We ran SevenNet-0 (machine-learned potential) on monoclinic Y₄Ni₄Ga [C2/m, monoclinic] and found that its lowest optical phonon frequency at Γ (imaginary shown as negative) is 67.66 1/cm.
We ran PBEsol on rhombohedral SrFeSb₂O₆ [R3, rhombohedral] and found that its c44 is 39.19 GPa, its maximum spin magnetic moment on a single atom is 3.645 Bohr magnetons, its Voigt-Reuss-Hill Poisson ratio ν_VRH is 0.332, its polycrystalline longitudinal sound velocity is 4.086 km s⁻¹, its isotropic aggregate V_S is 2.050 km s⁻¹ and its θ_D from elastic constants is 280.8 K.
When orthorhombic Cu₂SnO₂Te [Imm2, orthorhombic] is calculated with PBEsol+U, the D(E) averaged from about 0.2 eV below to about 0.2 eV above E_F is 0.193 states/eV per atom.
As measured, MgAl2S4 (Pnma) has a volume of 19.10 Å³/atom (diffraction). We ran vdW-DF3-opt2 on rhombohedral MgAl₂S₄ [R3̄m, rhombohedral] and found that its atomic volume is 20.5 Å³ per atom.
When trigonal In₄N₂AsSb [P3m1, trigonal] is calculated with MACE-MPA-0 (machine-learned potential), the lowest optical phonon frequency at Γ (imaginary shown as negative) is 19.66 1/cm.
We ran r2SCAN+D3(BJ) on hexagonal Ga₂AlN₂Sb [P6₃mc, hexagonal] (under an applied pressure of 1.5 GPa) and found that its lattice constant a is 3.131 Å, its c lattice constant is 22.26 Å, its density is 5.556 g/cm^3, its average distance from each atom to its closest neighbor is 2.041 Å, its smallest first-neighbour distance of gallium is 1.930 Å and its longest Ga–neighbour distance in the first coordination sphere is 1.938 Å.
When tetragonal Ba₂Cu₃Se₂Te₂ [I4/mmm, tetragonal] is calculated with PET-OMAD-S (machine-learned potential), the E_form is -0.64 eV/atom.
When orthorhombic Zr₃Fe₂Cu [Cmmm, orthorhombic] ((001) in-plane biaxial strain of +2%, no out-of-plane cell relaxation) is calculated with BEEF-vdW, the D(E) averaged from about 0.2 eV below to about 0.2 eV above E_F is 0.700 states/eV per atom.